Computed values

Q: What does mBJ give for TiAuIn [F-43m] (+3% biaxial strain in the (001) plane)?
A: The calculated VBM–CBM gap is 0.38 eV.

Q: What does r2SCAN give for CdSnPAs [I212121]?
A: The calculated VBM–CBM gap is 0.35 eV.

Task: estimate the GW (G0W0@r2SCAN) result for ordered Sc0.6Al0.4N [R-3m] (ε_biax = +3% in the (0001) plane).
Answer: calculated VBM–CBM gap 1.65 eV

Q: What does HSE06 give for CaLaAl2Si2 [C2/m]?
A: The calculated VBM–CBM gap is 0.00 eV.

Q: What does HISS give for CdAlSbS [R3m]?
A: The calculated VBM–CBM gap is 1.35 eV.

Task: estimate the HSE06 result for La2ZnNiSb2 [P-6m2].
Answer: calculated VBM–CBM gap 0.00 eV

Task: estimate the HSE06 result for SrAgGe3 [Fmm2].
Answer: calculated VBM–CBM gap 0.00 eV

Task: estimate the HSE06 result for TaNbPt3 [Cmcm].
Answer: calculated VBM–CBM gap 0.00 eV

Task: estimate the r2SCAN result for Ta4Mo3 [I4/mmm].
Answer: calculated VBM–CBM gap 0.00 eV

Q: What does HISS give for MgCd3Pt4In4 [P-43m]?
A: The calculated VBM–CBM gap is 0.00 eV.

Task: estimate the AM05 result for CaHfGeO5 [C2/c].
Answer: calculated VBM–CBM gap 3.96 eV

Q: What does DD-PBE0 give for Mg3Hf2TiIr3Al3 [Imm2] (ε_biax = -0.75% in the (001) plane)?
A: The calculated VBM–CBM gap is 1.29 eV.

Q: What does HSE06 give for Pd2InHf [P4/mmm]?
A: The calculated VBM–CBM gap is 0.00 eV.
In the lab, Pd2InHf (Heusler, Fm-3m) shows a band gap of 0 eV (a metal, no gap).

Q: What does r2SCAN give for Mo6Ge2P [P-62m]?
A: The calculated VBM–CBM gap is 0.00 eV.

Task: estimate the ωB97X result for HgWO4 [I41/a].
Answer: calculated VBM–CBM gap 8.56 eV

Q: What does GW (G0W0@r2SCAN) give for NaInGeO4 [I-4]?
A: The calculated VBM–CBM gap is 5.03 eV.

Task: estimate the r2SCAN result for KInSe [Cmcm].
Answer: calculated VBM–CBM gap 0.25 eV

Task: estimate the HSE06 result for Sr3In2O6 [I4/mmm].
Answer: calculated VBM–CBM gap 2.25 eV

Q: What does r2SCAN give for ordered Al0.5Ga0.5NbO4 [Cm]?
A: The calculated VBM–CBM gap is 3.96 eV.

Q: What does HSE06+D3(BJ) give for Sn3S4Se2 [P3m1]?
A: The calculated VBM–CBM gap is 1.63 eV.

Q: What does HSEsol give for α-Si3N4 [P31c] (+4.5% biaxial strain in the (11-20) plane)?
A: The calculated VBM–CBM gap is 5.77 eV.
In the lab, unstrained Si3N4 (P31c) shows an optical gap of 5.6 eV (powder, diffuse reflectance edge).

Task: estimate the PBEsol result for wurtzite BP (under uniaxial strain of +0.8% in the [11-20] direction).
Answer: calculated VBM–CBM gap 0.83 eV
Measurements on unstrained BP (zinc blende, F-43m) find a band gap of 2.0 eV.

Q: What does B3PW91 give for AgAlSe2 [P3m1] ((0001) biaxial strain, ε∥ = -1.5%, ε⊥ = 0)?
A: The calculated VBM–CBM gap is 2.12 eV.
Experimentally, unstrained AgAlSe2 (I-42d) has a band gap of 2.7 eV (powder, diffuse reflectance).

Q: What does r2SCAN+rVV10 give for Hf3Si [I4/mmm]?
A: The calculated VBM–CBM gap is 0.00 eV.

Q: What does r2SCAN give for PdCu6Ge [P-6m2]?
A: The calculated VBM–CBM gap is 0.00 eV.

Q: What does rev-vdW-DF2 give for SrIn2I4 [C2/m] ((010) biaxial strain, ε∥ = -2.4%, ε⊥ = 0)?
A: The calculated VBM–CBM gap is 2.22 eV.

Q: What does r2SCAN give for GaNbO4 [C2/m]?
A: The calculated VBM–CBM gap is 4.04 eV.

Q: What does r2SCAN give for ordered In0.5Al0.5P [P3m1] (ε_biax = -1.5% in the (0001) plane)?
A: The calculated VBM–CBM gap is 1.65 eV.
In the lab, In0.5Al0.5P (zincblende random alloy, F-43m) shows a smallest direct gap of 2.6 eV (film, low-temperature optical absorption).

Q: What does r2SCAN give for NiZnAl4 [I41/amd]?
A: The calculated VBM–CBM gap is 0.00 eV.

Task: estimate the HSE06 result for Ga4NAs2Sb [I-42m] (at a pressure of 0.5 GPa).
Answer: calculated VBM–CBM gap 1.07 eV

Q: What does evGW0@r2SCAN give for half-Heusler TiPtGe [F-43m] (+1.5% biaxial strain in the (110) plane)?
A: The calculated VBM–CBM gap is 1.23 eV.

Task: estimate the PBEsol result for BaTaRuAs2 [I-4m2].
Answer: calculated VBM–CBM gap 0.00 eV